Calculated properties

crystal; space group; system; method; remark; highest zone-center phonon [cm⁻¹]; measured
NbW; Cmmm; ε_[010] = -1.5%, uniaxial; GGA-PBEsol; without LO-TO splitting; 236; -
ScBCO; -; nanosheet, keeping the InBCO lattice; GGA-PBEsol; without LO-TO splitting; 728; -
GeSi5N8; I-4; +3% equibiaxial strain in (100); r²SCAN; without LO-TO splitting; 922; -
SbBiSe2Te; R3m; -; PET-OMAD-S+D3(BJ) (machine-learned potential); without LO-TO splitting; 196; highest zone-centre phonon = 186.6 cm⁻¹ (5 K, polarised Raman scattering)
CoCu5; P-3m1; -; MACE-MPA-0 (machine-learned potential); without LO-TO splitting; 237; -
Ni2NBr; P3m1; -; PET-OMat-S (machine-learned potential); without LO-TO splitting; 678; -
NbSe2; P-3m1; keeping the NbS2 lattice; rev-vdW-DF2; without LO-TO splitting; 322; -
PbAs2O6; P-31m; keeping the HgAs2O6 lattice; GGA-PBEsol; without LO-TO splitting; 769; -
BaGa5; P6/mmm; -; GGA-PBE; without LO-TO splitting; 145; -
Sn3N4; I-43d; -; PET-MAD-S 1.6 (machine-learned potential); without LO-TO splitting; 718; -
hexagonal Laves phase TaCr2; -; pressure: 10 GPa; GGA-PBEsol; without LO-TO splitting; 423; -
cubic BSb; -; -; GGA-PBEsol; without LO-TO splitting; 587; -
HfZrS4; P-3m1; +1.5% equibiaxial strain in (0001); SevenNet-l3i5+D3(BJ) (machine-learned potential); without LO-TO splitting; 357; -
PbGe7; Pmm2; -; GGA-PBE; without LO-TO splitting; 261; -
Mg2Zn3O5; Cm; -; MACE-MPA-0 (machine-learned potential); without LO-TO splitting; 539; -
CdCl2-type NiCl2; R-3m; +2% biaxial strain in the (0001) plane; rev-vdW-DF2; without LO-TO splitting; 257; -